Simulation summary

- Cd₃Hg₃S₅Se (space group P3m1, trigonal): mBJ electron effective mass 0.17 m_e
- rock-salt KBr (space group Fm-3m): optB88-vdW reciprocal of the direction-averaged inverse hole effective mass 1.253 m_e
- NiCu₂ (space group I4/mmm, tetragonal), -0.8% biaxial strain parallel to (001): DFT-PBE volume 11.5 Å³ per atom
- TiVSi₄ (space group F222, orthorhombic), at 6 gigapascals: DFT-PBE a-axis length 4.636 Å, b-axis length 8.007 Å, unit-cell parameter c 8.383 Å, density 4.507 g/cm³, average nearest-neighbour interatomic distance 2.477 Å, shortest Ti–neighbor distance in the first coordination shell 2.494 Å
- TaOSe (space group Cmmm, orthorhombic): DFT-PBE volume 16.8 Å³ per atom
- MgZr₂N₃Cl (space group P4/mmm, tetragonal): AM05 (remark: doubtful) N(E) within ~0.2 eV of E_F 0.140 states/eV per atom
- RbAgO (space group I4/mmm, tetragonal), -1% biaxial strain parallel to (100): GLLB-SC electron effective mass 0.64 m_e
- CuZnCr₄O₈ (space group I4̄m2, tetragonal), +3.6% biaxial strain parallel to (100): MACE-MPA-0 (machine-learned potential) volume 11.2 Å³ per atom
- Al₂AsSb (space group P3m1, trigonal), +1.5% uniaxial strain parallel to [11̄00]: GW (G0W0 from PBE) calculated electronic band gap 0.83 eV
- Ni (nickel) (space group Fm3̄m, cubic), spins antiparallel between neighbouring (111) planes: DFT (LDA) net magnetic moment μ 0.00 μB per atom; vs measured: Ni (Fm-3m): saturation moment per atom = 0.616 μB (near 0 K)
- HfWC₂ (space group P4/mmm, tetragonal): DFT-PBEsol bulk modulus 321 GPa
- ZrGe₃O₈ (space group C222, orthorhombic), -0.5% biaxial strain parallel to (001): rigid-ion Morse (force field) elastic strain energy 0.557 meV/atom, mean in-plane stress (negative in compression) -1.606 GPa
- Mo4SeTe7 (space group P3m1): rev-vdW-DF2 density 7.597 g/cm³, average nearest-neighbour interatomic distance 2.702 Å, a-axis length 3.505 Å, unit-cell parameter c 27.86 Å, mean bond length between the Mo site and its 6 nearest neighbours 2.708 Å
- LaYO₃ (lanthanum yttriate) (space group P3m1, trigonal), +2% uniaxial strain parallel to [112̄0]: DFT-PBEsol a-axis length 3.760 Å, unit-cell parameter c 5.899 Å, density 6.240 g/cm³, average nearest-neighbour interatomic distance 2.300 Å, shortest La–neighbor distance in the first coordination shell 2.324 Å, longest center-to-vertex distance in the La coordination polyhedron 2.607 Å
- HfO2 (space group P42/nmc), +3% biaxial strain in the (110) plane: revPBE elastic strain energy 20.68 meV/atom, mean in-plane stress (negative in compression) 9.086 GPa
- CdO (cadmium monoxide) (space group P4/nmm, tetragonal): DFT (LDA) volume 12.0 Å³ per atom; vs measured: CdO (Fm-3m): volume = 12.95 Å³/atom (diffraction)
- Fe₂SSe (space group C222, orthorhombic): DFT-PBE volume 18.9 Å³ per atom
- Mg₂Zn₃O₅ (space group I4̄m2, tetragonal), -1.5% uniaxial strain parallel to [001]: DFT-PBEsol calculated electronic band gap 1.36 eV; vs measured: Zn0.6Mg0.4O (alloy, wurtzite, P63mc): optical gap = 4.35 eV (film, 298 K, approximate, excitonic absorption edge, barrier layers, optical transmittance)
- CsSb2 (space group Fd-3m): PET-OMAD-S (machine-learned potential) (remark: without LO-TO splitting) highest-frequency Γ mode without LO–TO splitting 96 1/cm
- SnWO₅ (space group Pmn2₁, orthorhombic), -2% biaxial strain parallel to (001): DFT-PBE reciprocal of the direction-averaged inverse hole effective mass 2.143 m_e, elastic strain energy 10.68 meV/atom, mean in-plane stress (negative in compression) -5.721 GPa
- Ca₄VNbO₈ (space group Cmmm, orthorhombic): PBE+U net magnetic moment μ 0.00 μB per atom
- YScIn₂N₄ (space group Cm, monoclinic): DFT-r2SCAN reciprocal of the direction-averaged inverse hole effective mass 0.573 m_e
- MgFeSn2H6 (space group Amm2): DFT-PBE density 4.533 g/cm³, average nearest-neighbour interatomic distance 1.686 Å, a-axis length 5.359 Å, b-axis length 3.219 Å, unit-cell parameter c 13.74 Å, mean bond length between the Fe site and its 4 nearest neighbours 1.661 Å
- Fe₇Co (space group P2/m, monoclinic): DFT-PBEsol net magnetic moment μ 2.36 μB per atom
- ZnB₄Ge (space group Pmmm, orthorhombic), at 3 gigapascals: DFT (LDA) volume 9.0 Å³ per atom
- KLiTa2O6 (space group Pmm2): MACE-MPA-0 (machine-learned potential) volume 13.0 Å³ per atom
- MnFePt₆ (space group Fm3̄m, cubic): PET-OMat-S (machine-learned potential) polycrystalline P-wave velocity 4.157 km/s, v_t (polycrystal) 2.076 km/s, Debye temperature from elastic constants 281.0 K
- NiAs-type nickel monotelluride: PW91 (remark: without LO-TO splitting) highest-frequency Γ mode without LO–TO splitting 185 1/cm
- La₂WMoN₆ (space group Pmm2, orthorhombic), -2.4% uniaxial strain parallel to [010]: DFT-PBE volume 14.0 Å³ per atom
- MnPtGe (space group P6₃/mmc, hexagonal), spins antiparallel between neighbouring (101̄0) planes: DFT-PBE density 11.72 g/cm³, average nearest-neighbour interatomic distance 2.604 Å
- GeSiC₂ (space group P3m1, trigonal), P3m1-ordered, unlike-pair fraction 12%: AM05 (remark: doubtful: it includes the strain energy of another functional's geometry) energy difference ΔE with respect to the P3m1 arrangement having 25% dissimilar-atom pairs 0.208 meV/atom
- PdFe₂ (space group P6₃/mmc, hexagonal): WC calculated electronic band gap 0.00 eV